[DFT-HSE06] Y₂GaInN₄ (space group R3m): computed smallest direct gap = 1.722 eV
[vdW-DF2] Cd₂ZnPt₆Rh₃ (space group C2/m): volume = 17.2 Å³/atom
[HISS] ScYRb₂S₄ (space group P-3m1): computed band gap = 3.54 eV
[PET-OMat-S (machine-learned potential)] W6RuCo (space group Pm-3): bulk modulus = 270 GPa
[PET-OMat-S (machine-learned potential)] Zn₂GeSiN₄ (space group I-42m): volume = 11.1 Å³/atom
[DFT-r2SCAN] Ga₄SiO₈ (space group C2/m), ε_biax = +3% in the (001) plane: longest distance from Si to its first shell of neighbours = 1.912 Å, strain normal to the (001) plane = -1.947 %
[DFT (LDA)] Ti3P4 (space group Pnma): density of states within about 0.4 eV of the Fermi level = 0.465 states/eV per atom
[DFT-r2SCAN] Ga₂Zn₂O₅ (space group R3m): hole mass (harmonic mean over directions) = 1.307 m_e
[DFT-PBEsol] CaLaAuZn (space group F-43m): bulk modulus = 59 GPa
[r²SCAN+D3(BJ)] orthorhombic Sb2Se3 (space group Pnma), -1% biaxial strain in the (010) plane (remark: without LO-TO splitting): highest zone-center phonon frequency = 230 cm-1; vs experiment: unstrained Sb2Se3 (orthorhombic Pbnm, Pnma): highest zone-centre phonon = 213.3 cm⁻¹ (single crystal, Raman spectroscopy)
[DFT-PBEsol] CsKZn2P2 (space group P-3m1) (remark: without LO-TO splitting): highest zone-center phonon frequency = 324 cm-1
[DFT-HSE06] Ti3NbN2 (space group Imm2) (remark: doubtful: the average over energy may be far from the value at the Fermi level itself, and can even change the other way): density of states within about 0.2 eV of the Fermi level = 0.405 states/eV per atom
[rev-vdW-DF2] ordered Ni₅Sn₀.₅Ge₀.₅ (space group C2/m): density of states within about 0.4 eV of the Fermi level = 1.300 states/eV per atom, spin polarisation near the Fermi level = -17.79 %, largest spin moment on one atom = 0.204 μB
[DFT-PBEsol] Ba2NiCu (space group Amm2): bulk modulus = 18 GPa
[DFT-PBEsol] Sc₅C (space group R-3m): elastic constant C33 = 122.0 GPa, elastic constant C44 = 19.25 GPa, Poisson's ratio (Hill average) = 0.291, longitudinal speed of sound in a polycrystal = 5.855 km/s, transverse speed of sound in a polycrystal = 3.177 km/s, elastic Debye temperature = 384.6 K
[DFT-HSE06] C (space group Fd-3m), -2.4% biaxial strain in the (110) plane: computed smallest direct gap = 6.653 eV; vs experiment: unstrained C (Fd-3m): smallest direct gap = 7.3 eV (ultraviolet reflectance with Kramers-Kronig analysis)
[rev-vdW-DF2] BiBa₂K₂Sb (space group P-4m2): computed smallest direct gap = 0.878 eV
[DFT-r2SCAN] ScHfP2 (space group R-3m): density = 6.499 g/cm³, mean distance to the nearest neighbour = 2.627 Å, lattice constant a = 3.715 Å, lattice constant c = 18.31 Å, mean distance from the Hf site to its 6 nearest neighbours = 2.623 Å
[r²SCANh] ordered Zr₀.₇₅Ti₀.₂₅S₂ (space group R-3m), under 4 GPa pressure: computed band gap = 0.78 eV
[MACE-MPA-0 (machine-learned potential)] Al₂InNAs₂ (space group Cm) (remark: doubtful: it relaxed to a cell whose proportions differ from the given one's by over 8%): lowest optical phonon at the zone centre (negative if imaginary) = 77.19 cm⁻¹
[DFT-r2SCAN] V2Sn (space group I4/mmm): density = 7.791 g/cm³, mean distance to the nearest neighbour = 2.639 Å, lattice constant a = 3.253 Å, lattice constant c = 8.888 Å, mean distance from the Sn site to its 14 nearest neighbours = 2.947 Å
[optB88-vdW] LaAgSeTe (space group R-3m): computed band gap = 1.36 eV
[PET-MAD-S 1.6 (machine-learned potential)] SrClBr (space group R-3m): volume = 31.1 Å³/atom
[DFT-r2SCAN] CaCl₂ (calcium chloride) (space group Fm-3m): density = 2.449 g/cm³, mean distance to the nearest neighbour = 2.902 Å, lattice constant a = 6.702 Å, shortest distance from Ca to another atom = 2.902 Å; vs experiment: CaCl2 (hydrophilite, Pnnm): density = 2.15 g/cm³
[DFT-HSE06] Y₂Si (space group R-3m): density of states within about 0.2 eV of the Fermi level = 0.579 states/eV per atom, mean Fermi velocity = 3.385 10⁵ m/s
[DFT-PBEsol] MgZn2F6 (space group P-31m): static dielectric constant = 7.2
[PET-OMat-S (machine-learned potential)] GaIn₄P₄As (space group I-4m2), under 2 GPa pressure: lowest optical phonon at the zone centre (negative if imaginary) = 45.58 cm⁻¹
[DFT-r2SCAN] CoCsS₂ (space group Immm), -1.2% strain applied along the [001] axis (remark: without LO-TO splitting): highest zone-center phonon frequency = 395 cm-1
[HISS] Au₂RhHf (space group P4/mmm): computed band gap = 0.00 eV
[PET-OMAD-S (machine-learned potential)] Ca2MgTe3 (space group P-3m1) (remark: without LO-TO splitting): highest zone-center phonon frequency = 250 cm-1
[DFT-HSE06] LuCuO2 (space group P63/mmc), -1.5% biaxial strain in the (10-10) plane: computed smallest direct gap = 4.069 eV
[HSE12s] Sc₂MgC (space group R-3m), at the lattice parameters of MgSc₂O (remark: without LO-TO splitting): highest zone-center phonon frequency = 553 cm-1